## Al2PAs in No. 160
r2SCAN results
volume: 21.7 Å³/atom

## TiN
LDA results
volume: 9.1 Å³/atom
lab value: volume 9.51 Å³/atom (diffraction)

## ZrNbPb2O6 in No. 225
PBE results
volume: 14.2 Å³/atom

## TiSO5 in No. 62
PBE results
volume: 14.1 Å³/atom
lab value: volume 12.95 Å³/atom (298 K, diffraction)

## Ga2PdLi in No. 225, pressure: 5 GPa
MS2 results
volume: 13.5 Å³/atom
lab value: Ga2PdLi (Fm-3m) at ambient pressure: volume 13.87 Å³/atom (diffraction)

## IrGe in No. 62
PBEsol results
volume: 15.5 Å³/atom
lab value: volume 15.37 Å³/atom (diffraction)

## Ca2Co3As4 in I4/mmm
PBE results
volume: 17.4 Å³/atom

## Ga2SeS in No. 187
PET-OMat-S+D3(BJ) (machine-learned potential) results
volume: 23.0 Å³/atom

## MoTa2Si6 in No. 21
MACE-MPA-0 (machine-learned potential) results
volume: 14.1 Å³/atom

## Ga3In2P5 in No. 160
SevenNet-l3i5 (machine-learned potential) results
volume: 23.0 Å³/atom

## Fe2CoNi in P4/mmm
PBEsol results
volume: 11.0 Å³/atom

## Mn5PbSeTe5 in No. 156
PBE results
volume: 33.1 Å³/atom

## cubic perovskite HfSrO3
optB88-vdW results
volume: 13.9 Å³/atom

## α-quartz GeO2, -1.5% uniaxial deformation along [1-100]
rigid-ion Morse (force field) results
volume: 16.3 Å³/atom
lab value: unstrained GeO2 (P3221): volume 13.53 Å³/atom (diffraction)

## BiSb3STe5 in R3m
PBE+D3(BJ) results
volume: 30.4 Å³/atom

## Mo7WN8 in No. 10, (100) plane strained biaxially by +0.5%
SevenNet-0 (machine-learned potential) results
volume: 10.3 Å³/atom

## antiferrodistortive TiSrO3, (001) plane strained biaxially by -3%
LDA results
volume: 11.0 Å³/atom
lab value: unstrained TiSrO3 (I4/mcm): volume 11.84 Å³/atom (diffraction)

## NaCl-type GaSb
PET-OMat-S (machine-learned potential) results
volume: 24.1 Å³/atom

## MoTa in No. 65, (100) plane strained biaxially by +1.5%
PET-OMat-S (machine-learned potential) results
volume: 17.2 Å³/atom

## InBNP in No. 156
LDA results
volume: 13.6 Å³/atom

## Pb2HfTiO6 in Pmm2, +0.5% biaxial strain in the (001) plane
PBEsol results
volume: 13.5 Å³/atom

## InS in No. 12
PBE+D3(BJ) results
volume: 22.9 Å³/atom
lab value: InS (Pnnm): volume 23.29 Å³/atom (diffraction)

## Ti2MoZrO8 in No. 21
PET-OMat-S (machine-learned potential) results
volume: 12.9 Å³/atom

## SiC in No. 156
PET-OMat-S (machine-learned potential) results
volume: 11.1 Å³/atom
lab value: SiC (24-layer polytype, R3m): volume 10.37 Å³/atom (diffraction)